Formula, Symmetry, System, lab value, Theory, Remark, Result
ScIn4GaN6, Cm, "C substitutional on N (C_N) (site 5 of 6), 1 out of 18", -, HSE06, -, theoretical widest gap near the Fermi level 1.477 eV; theoretical gap between filled and empty levels 1.477 eV; net spin moment of the cell 1 μB; largest spin moment on one atom 0.545 μB
NbMo2Se6, -, "neutral missing Se atom (v_Se) (next to 3 Mo) in a sheet, supercell size: 27 atoms", -, HSE06, -, theoretical widest gap near the Fermi level 0.622 eV; theoretical gap between filled and empty levels 0.000 eV
MgGaAlSe2Te2, P1, "Br substitutional on Se (Br_Se) (site 1 of 2), 1 out of 10", -, HSE06, -, theoretical widest gap near the Fermi level 1.436 eV; theoretical gap between filled and empty levels 0.813 eV; net spin moment of the cell 1 μB; largest spin moment on one atom 0.254 μB
rhombohedral perovskite lanthanum cobaltite, -, -, "band gap = 0.3 eV (at an unstated temperature, by optical conductivity)", HSE06, -, theoretical widest gap near the Fermi level 2.611 eV; theoretical gap between filled and empty levels 2.611 eV
Ga3Al2B3P8, P222, "Sn substitutional on Ga (Sn_Ga) (site 2 of 2), 1 out of 6", -, SG4, -, theoretical widest gap near the Fermi level 0.601 eV; theoretical gap between filled and empty levels 0.000 eV
Na2CdSnBr6, R3, "In substituting for Sn, 1 in 4", -, r2SCAN, -, theoretical widest gap near the Fermi level 1.058 eV; theoretical gap between filled and empty levels 0.428 eV
Pb2CdS3, Immm, -, -, GW (G0W0 from HSE06), -, theoretical widest gap near the Fermi level 1.435 eV; theoretical gap between filled and empty levels 1.435 eV
Cs2ZrO3 (cesium zirconate), Cmcm, -, -, AM05, -, theoretical widest gap near the Fermi level 3.960 eV; theoretical gap between filled and empty levels 3.960 eV
SnBr2 (tin(II) bromide), Pnma, "neutral Br self-interstitial (Br_i), supercell size: 24 atoms", "undoped SnBr2 (Pnma): band gap = 3.4 eV (powder, 300 K, diffuse reflectance)", LDA, -, theoretical widest gap near the Fermi level 1.894 eV; theoretical gap between filled and empty levels 0.000 eV
Mg2HgZnTe4, P-4m2, -, -, r²SCAN0, -, theoretical widest gap near the Fermi level 2.757 eV; theoretical gap between filled and empty levels 2.757 eV
Sc2In3N5, R3m, "neutral Sc vacancy (site 2 of 2), 30-atom cell", -, DD-r²SCANH, "doubtful: the k-mesh, or the interpolation on it, may be too coarse", theoretical widest gap near the Fermi level 0.557 eV; theoretical gap between filled and empty levels 0.557 eV
FrCoBr3, P63/mmc, -, -, HSE06, -, theoretical widest gap near the Fermi level 2.679 eV; theoretical gap between filled and empty levels 2.679 eV; largest spin moment on one atom 2.654 μB
ilmenite CdSnO3, R-3, "Be substituting for Cd, 1 in 8", "undoped CdSnO3 (ilmenite, R-3): band gap = 3.07 eV", PBEsol, -, theoretical widest gap near the Fermi level 1.229 eV; theoretical gap between filled and empty levels 1.229 eV
Ac2FeN3, Immm, -, -, M08-HX, -, theoretical widest gap near the Fermi level 3.070 eV; theoretical gap between filled and empty levels 3.070 eV; largest spin moment on one atom 3.189 μB
Cd2SnSe4, I-42m, "Au substitutional on Cd (Au_Cd), 1 out of 10", -, PBEsol, -, theoretical widest gap near the Fermi level 0.498 eV; theoretical gap between filled and empty levels 0.029 eV
YCuS2, Pnma, "As substituting for S (4-fold site), 1 in 16", -, HSE06, -, theoretical widest gap near the Fermi level 1.831 eV; theoretical gap between filled and empty levels 0.000 eV
HgB4O7, Pmn21, "neutral Hg vacancy, 48-atom cell", -, HSE06, -, theoretical widest gap near the Fermi level 4.362 eV; theoretical gap between filled and empty levels 1.327 eV; net spin moment of the cell 2 μB; largest spin moment on one atom 0.394 μB
2H-tungsten diselenide, P63/mmc, -, band gap = 1.2 eV (n-type), HSE06, -, theoretical widest gap near the Fermi level 1.515 eV; theoretical gap between filled and empty levels 1.515 eV
chalcopyrite CuGaS2, I-42d, "Se substituting for S, 1 in 16", "undoped CuGaS2 (chalcopyrite, I-42d): band gap = 2.4 eV (direct)", rMS-RPBEl, -, theoretical widest gap near the Fermi level 1.054 eV; theoretical gap between filled and empty levels 1.054 eV
Al2In13Ga9Se24, P31m, close pair, -, HSE06+D3(BJ), -, theoretical widest gap near the Fermi level 1.319 eV; theoretical gap between filled and empty levels 1.319 eV
Ruddlesden-Popper Ba2SnO4, I4/mmm, "Bi substituting for Sn, 1 in 5", -, PBEsol, -, theoretical widest gap near the Fermi level 1.823 eV; theoretical gap between filled and empty levels 0.000 eV
Zn2InAl3O8, R-3m, "Ge substitutional on In (Ge_In), 1 out of 4", -, SOGGA, -, theoretical widest gap near the Fermi level 2.614 eV; theoretical gap between filled and empty levels 0.000 eV
InGaSb2, Pm, "Si substitutional on Sb (Si_Sb) (site 5 of 6), 1 out of 12", "undoped Ga0.5In0.5Sb (alloy, F-43m): band gap = 0.43 eV", HSE06, -, theoretical widest gap near the Fermi level 0.272 eV; theoretical gap between filled and empty levels 0.000 eV
ZnTe, F-43m, -, band gap = 2.26 eV (298 K), LDA, -, theoretical widest gap near the Fermi level 1.004 eV; theoretical gap between filled and empty levels 1.004 eV
Ga2Al3As4Sb, Imm2, "neutral As-on-Al antisite (As_Al) (site 1 of 3), supercell size: 30 atoms", -, DD-RSH-CAM+SOC, -, theoretical widest gap near the Fermi level 0.479 eV; theoretical gap between filled and empty levels 0.479 eV
CdZnTe2, P1, "Mn substitutional on Zn (Mn_Zn) (site 3 of 4), 1 out of 8", -, HSE06, -, theoretical widest gap near the Fermi level 1.780 eV; theoretical gap between filled and empty levels 1.780 eV; net spin moment of the cell 5 μB; largest spin moment on one atom 4.605 μB
HgZn5S3Se3, Pmm2, -, -, HSE06, -, theoretical widest gap near the Fermi level 1.816 eV; theoretical gap between filled and empty levels 1.816 eV
LiCa2TcH6, Fm-3m, "neutral Tc-on-Li antisite (Tc_Li), supercell size: 40 atoms", -, PBEsol, -, theoretical widest gap near the Fermi level 0.509 eV; theoretical gap between filled and empty levels 0.509 eV
CrGa2AlO6, R3, -, -, LDA, -, theoretical widest gap near the Fermi level 1.972 eV; theoretical gap between filled and empty levels 1.972 eV
Pb3SnS4, Pm, -, -, r²SCAN0, -, theoretical widest gap near the Fermi level 1.255 eV; theoretical gap between filled and empty levels 1.255 eV
HgZnSe2, P1, -, -, evGW@r²SCAN, -, theoretical widest gap near the Fermi level 0.606 eV; theoretical gap between filled and empty levels 0.606 eV
WMo3Se5Te3, Pm, -, -, r2SCAN, -, theoretical widest gap near the Fermi level 0.904 eV; theoretical gap between filled and empty levels 0.904 eV